Computed values

delta-I<sub>3</sub>PbRb by DFT-r2SCAN → r2SCAN high-frequency relative permittivity 4.88; vs experiment: I3PbRb (Pnma): electronic permittivity 4.82 (film, refractive index from interference)
orthorhombic GeScTa<sub>6</sub> (space group Pmmn) by DFT-r2SCAN → formation energy from the elements -0.21 eV per atom
Cr3Ru4Zn (space group Im-3m) by DFT-r2SCAN → bulk modulus B<sub>0</sub> 214 GPa
monoclinic BaIr<sub>3</sub>La<sub>5</sub> (space group P2<sub>1</sub>/m) by DFT-r2SCAN (remark: the magnetic order is undecided) → site magnetic moment (max.) 0.17 Bohr magnetons, saturation magnetisation μ_0M_s 0.00 T, magnitude of the spin polarization at the Fermi level 0.00 %, min(E<sub>non</sub>-FM) − E<sub>FM</sub> -3 meV per magnetic atom
chalcopyrite GeP<sub>2</sub>Zn by the relaxation of a second structure type (r2SCAN) → DFT E<sub>g</sub>(α-NaFeO<sub>2</sub> type) − E<sub>g</sub>(original phase) -1.43 eV, volumetric change ΔV/V on adopting the α-NaFeO<sub>2</sub> structure type -17.1 %
monoclinic MgSi<sub>5</sub> (space group Cm) by DFT-r2SCAN → net spin moment 0.00 μB/atom
cubic GeO<sub>2</sub> (space group Fd-3m) by DFT-r2SCAN → bulk modulus B<sub>0</sub> 139 GPa; vs experiment: GeO2 (rutile structure, P42/mnm): bulk modulus 257.6 GPa (298 K, adiabatic)
Ca2La3Ge5 (space group P21/c) by DFT-r2SCAN → V/N 26.4 Å³ per atom